First-principles data

Compound; Space group; Theory; Result; measured
β-thorium(IV) chloride; -; DFT-PBE; V/N 28.5 Å³ per atom; volume 26.98 Å³/atom (diffraction)
BaInO2Cl; P4mm; DFT-r2SCAN; enthalpy of formation -2.22 eV per atom; -
CsNa2AuO2; Pnnm; DFT-HSE06; computed E_g 3.19 eV; -
CoOs4Ir4; I4/mmm; DFT-PBE; total magnetic moment per atom 0.00 μB/atom; -
tungstenite (tungsten disulphide); P6_3/mmc; DFT-r2SCAN; V/N 19.1 Å³ per atom; volume 17.68 Å³/atom (diffraction)
Li5BO4; I41/amd; r2SCAN+rVV10; "density ρ 2.32 g/cm^3; formation energy ΔE_cp relative to the most competing phases 322 meV per atom; cohesion energy 4.57 eV per atom"; -
LuScSnI2; P2/m; DFT-r2SCAN; V/N 33.6 Å³ per atom; -
YF3; Cmcm; DFT-HSE06; computed E_g 9.88 eV; -
ScNi2P; Pnma; DFT-PBE; V/N 13.2 Å³ per atom; -
GaAlTe2; Cm; r2SCAN with spin-orbit coupling; "r2SCAN spin splitting at the valence band maximum 1 meV; r2SCAN Rashba coefficient α_R at the valence band maximum 0.14 eV Å; uniaxial share of the spin texture around the valence band maximum, calculated with r2SCAN 89 %; overall uniaxial spin fraction at the valence band maximum in r²SCAN 89 %; r2SCAN spin splitting at the conduction band minimum 10 meV"; -
Ni2PdCl6; C2/m; r2SCAN+U; V/N 21.9 Å³ per atom; -
Ac2Cu2O5; P4/mbm; DFT-r2SCAN; "density ρ 9.14 g/cm^3; formation energy ΔE_cp relative to the most competing phases -15 meV per atom; cohesion energy 5.60 eV per atom"; -